We ran DFT (r2SCAN) on ThRu3B2 [P6/mmm] and found that its volume is 14 Å3/atom. Measurements on it find a volume of 13.54 Å³/atom (diffraction). We ran r2SCAN+U on La2CuFeO6 [Pmn21] and found that its volume is 12 Å3/atom. When YbBr2 [P-3m1] is calculated with r2SCAN+rVV10, the volume is 31 Å3/atom. In experiments on YbBr2 (Pnnm), the volume is 33.46 Å³/atom (diffraction). We ran DFT (r2SCAN) on SrIn2GeO6 [P21/c] and found that its volume is 14 Å3/atom.